| Crystal | Space group | Case | Functional | Remark | Result | measured |
|---|---|---|---|---|---|---|
| orthorhombic LiCaAs | Pnma | - | r²SCAN | - | volume 20.5 Å³ per atom | - |
| rhombohedral Zr$_{3}$VFe$_{8}$ | R3m | - | r²SCAN | - | volume 14.4 Å³ per atom | - |
| tetragonal Mo$_{2}$C | I4/mcm | - | r²SCAN | - | net moment 0.00 μB per atom | - |
| beta-NaAlO$_{2}$(110) surface | - | - | r²SCAN | - | ionization potential 3.97 eV | - |
| orthorhombic MgSiN$_{2}$ | - | temperature: 300 | r²SCAN | - | lattice thermal conductivity along c at 300 K by the Boltzmann equation in r2SCAN 60.36 W/(m K) | thermal conductivity = 23 W/(m K) (ceramic, 300 K) |
| Tb3CuSnSe7 | No. 173 | - | r2SCAN+rVV10 | - | energy of formation -1.52 eV per atom | - |
| cubic ordered Mg$_{0.5}$Zn$_{0.5}$Ni$_{3}$N | Fm$\bar{3}$m | - | r²SCAN | - | volume 10.6 Å³ per atom | - |
| hexagonal Zr$_{3}$In | P6$_{3}$/mmc | - | r²SCAN | - | calculated band gap 0.00 eV | - |
| NiAsO3 | P-1 | temperature: 300 | Boltzmann equation in r2SCAN+U | - | mean width of the phonons, as a share of their frequency, in r2SCAN+U at 300 K 1.9 % | - |
| NbVB3 | Cmcm | - | r²SCAN | - | net moment 0.00 μB per atom | - |
| orthorhombic Sm$_{2}$InTe | Cmcm | - | Boltzmann equation in r2SCAN | - | share of the lattice thermal conductivity that is tunnelling between modes at 300 K by the Boltzmann equation in r2SCAN 2.38 %; mean width of the phonons, as a share of their frequency, at 300 K by the Boltzmann equation in r2SCAN 0.88 % | - |
| BeCr2O4 | Pnma | - | r2SCAN+U | - | shear modulus 127 GPa; Young's modulus 321 GPa | - |
| rhombohedral YAlCO | R$\bar{3}$m | - | r2SCAN+rVV10 | - | net moment 0.00 μB per atom | - |
| trirutile-type NiTa$_{2}$O$_{6}$(110) surface | - | - | r²SCAN | - | ionization potential 6.77 eV | - |
| AgIn2AsTe2 | I-4m2 | - | HSE | - | calculated band gap 0.51 eV | - |
| tetragonal Cs$_{2}$HgSe$_{2}$ | I4/mmm | - | HSE | - | calculated least direct gap 2.70 eV; calculated band gap with spin-orbit coupling 2.55 eV; density 4.24 g/cm³; energy above competing phases -74 meV/atom | Cs2HgSe2 (Pbam): optical gap = 2.9 eV (powder, diffuse reflectance onset), optical gap = 3.0 eV (at an unstated temperature, by diffuse reflectance, on a powder) |
| orthorhombic SrLaGaO$_{4}$ | P2$_{1}$2$_{1}$2$_{1}$ | - | r²SCAN | - | bulk modulus 103 GPa | - |
| orthorhombic InAlSeS$_{2}$ | Cmc2$_{1}$ | - | Boltzmann equation in r2SCAN+rVV10 | relaxed again to a b axis 8% shorter than its try's | mean width of the phonons, as a share of their frequency, at 300 K by the Boltzmann equation in r2SCAN 1.85 % | - |
| La2Cu4Zn5 | Fmmm | (010) surface | r²SCAN | - | surface energy 1.13 J/m² | - |
| trigonal Ba$_{3}$CdNb$_{2}$O$_{9}$ | P$\bar{3}$m1 | - | r²SCAN | - | static permittivity 77.6 | - |
| trigonal Mg$_{2}$Ga$_{2}$Te$_{5}$ | P$\bar{3}$m1 | - | HSE | - | volume 31.1 Å³ per atom | - |
| rhombohedral Bi$_{2}$FeGaO$_{6}$ | R3 | - | r2SCAN+U, with HSE06's ε∞ | - | static permittivity 40.7 | - |
| cubic Zn$_{3}$BeTe$_{4}$ | P$\bar{4}$3m | - | DD-r2SCANH with spin-orbit coupling | - | calculated band gap 2.74 eV | - |
| Zn3Ta2O8 | C2/c | gap: G0W0, wavelength: 589, thickness: 500 | G₀W₀@r2SCAN | - | calculated band gap by G0W0 to which the spectrum is moved 5.88 eV | band gap = 4.5 eV (powder, UV-Vis diffuse reflectance) |
| tetragonal Mo$_{2}$O$_{3}$ | P4/mbm | - | r2SCAN+rVV10 | - | energy of formation -1.79 eV per atom | - |
| rhombohedral Sr$_{2}$Hf$_{7}$O$_{16}$ | R$\bar{3}$ | - | Boltzmann equation in the hybrid HSE06 | - | share of the lattice thermal conductivity that is tunnelling between modes at 300 K by the Boltzmann equation in HSE06 11.37 %; ratio of the best direction's lattice thermal conductivity to the worst's at 300 K by the Boltzmann equation in HSE06 1.18; lattice thermal conductivity in HSE06 at 300 K in the worst direction 5.35 W/(m K); mean width of the phonons, as a share of their frequency, at 300 K by the Boltzmann equation in HSE06 2.43 %; mean lattice thermal conductivity at 300 K by the Boltzmann equation in HSE06 5.66 W/(m K) | - |
| hR3-CaSi$_{2}$ | - | - | r2SCAN, with independent particles | - | film's extinction coefficient k at 193 nm 2.24; film's refractive index n at 193 nm 1.00 | - |
| rhombohedral Pd$_{3}$C | R$\bar{3}$c | - | r²SCAN | - | ratio of the second-greatest to the greatest of the three principal plasma energies 0.81; share of sunlight that a flat surface absorbs 44 %; transmittance of daylight through a film 10 nm thick 30 %; plasmonic quality −ε1/ε2 at 633 nm 0.03; reflectance at 633 nm 50 %; contrast of the reflectance between polarisations at 633 nm 6 points | - |
| ZrNbN | P4/nmm | (210) surface | GGA-PBEsol | - | surface energy 2.31 J/m² | - |
| tetragonal AlTa$_{2}$O$_{6}$ | P4$_{2}$/mnm | - | r2SCANh | - | volume 10.6 Å³ per atom | - |
| tetragonal Ba$_{2}$CuScO$_{4}$ | P4/mmm | - | derived from AMSET without the carriers' screening of phonons (r2SCAN's bands fitted to HSE06's, with spin-orbit coupling), and from the phonons' Boltzmann equation (r2SCAN+U) | - | peak figure of merit with holes at 300 K for the calculated lattice 0.0259 | - |
| Sr2Au5Zn5 | Pmmm | (111) surface | r²SCAN | - | work function 3.94 eV | - |